Computed values

Q: What does DFT (PBEsol) give for YTa7O19 (P-6c2) (+0.5% biaxial strain in the (0001) plane)?
A: The static dielectric constant ε0 is 40.1.

Task: estimate the PET-OMat-S (machine-learned potential) result for NbSi2Ti3 (Fmm2).
Answer: lowest optical phonon frequency at Γ (imaginary shown as negative) 143.9 cm-1

Task: estimate the SevenNet-0 (machine-learned potential) result for Sc3NbCo4 (P4/mmm).
Answer: shear modulus (VRH average) 29.95 GPa, isotropic Young's modulus in the Voigt–Reuss–Hill (VRH) scheme 84.07 GPa, elastic modulus C11 179.4 GPa, elastic modulus C12 137.6 GPa, elastic modulus C13 122.8 GPa and elastic modulus C33 180.5 GPa

Q: What does DFT (PBEsol) give for Co2Ni (P-3m1) (in the Co2Pt lattice)?
A: The calculated bandgap energy is 0.00 eV.

Task: estimate the r2SCAN meta-GGA result for BiCa2MnO6 (C2/m) (-2.4% uniaxial deformation along [010]).
Answer: unit cell dimension a 9.568 Å, unit cell dimension b 5.460 Å, c lattice constant 5.677 Å, crystal density 5.939 g/cm³, mean NN distance 2.029 Å and d_min(O–first shell) 1.897 Å

Q: What does HISS give for Ga12Zr (Fm-3m)?
A: The calculated bandgap energy is 0.00 eV.

Task: estimate the r2SCAN+rVV10 result for Br6CdPb2 (R-3m).
Answer: formation energy from the elements -1.22 eV/atom

Q: What does DFT (PBEsol) give for CuAu-ordered CuInS2 (P-4m2) (-1.6% (001) biaxial strain)?
A: The E_strain is 2.771 meV per atom and the average in-plane stress (σxx + σyy)/2 (tensile > 0) is -1.293 GPa.

Q: What does SevenNet-0 (machine-learned potential) give for AlIn3N5Sc (R3m)?
A: The incompressibility is 130 GPa.

Task: estimate the PET-MAD-S 1.6 (machine-learned potential) result for Zn6S3SeTe2 (Cm).
Answer: lowest optical phonon frequency at Γ (imaginary shown as negative) 50.00 cm-1

Task: estimate the DFT (PBEsol) result for H6MgSr2 (P-3m1) (+2% uniaxial deformation along [11-20]).
Answer: direction-averaged hole mass mh (harmonic mean) 0.451 m_e, E_strain 1.194 meV per atom and σ (uniaxial, tension positive) 1.734 GPa

Task: estimate the AM05 result for Pb2HgS3 (I4/mmm).
Answer: calculated bandgap energy 0.00 eV

Experiment gives unstrained Si2V (P6422) a volume of 12.82 Å³/atom (diffraction).
Q: What does MS-B86bl give for hexagonal Si2V (+0.5% (11-20) biaxial strain)?
A: The cell volume per atom is 12.7 A^3/atom.

Q: What does HSE06 hybrid DFT give for La6N2Sn3 (I4/mmm)?
A: The calculated bandgap energy is 0.00 eV.

Task: estimate the r2SCAN+D3(BJ) result for C6H9N3S2 (P21) (+2.4% biaxial (001) strain at constant perpendicular cell length).
Answer: mean NN distance 1.177 Å, d_min(S–first shell) 1.676 Å and longest S–X distance (X = first-shell neighbor) 1.677 Å

Task: estimate the r2SCAN meta-GGA result for PtTi5 (Cmmm).
Answer: longest Ti–X distance (X = first-shell neighbor) 3.357 Å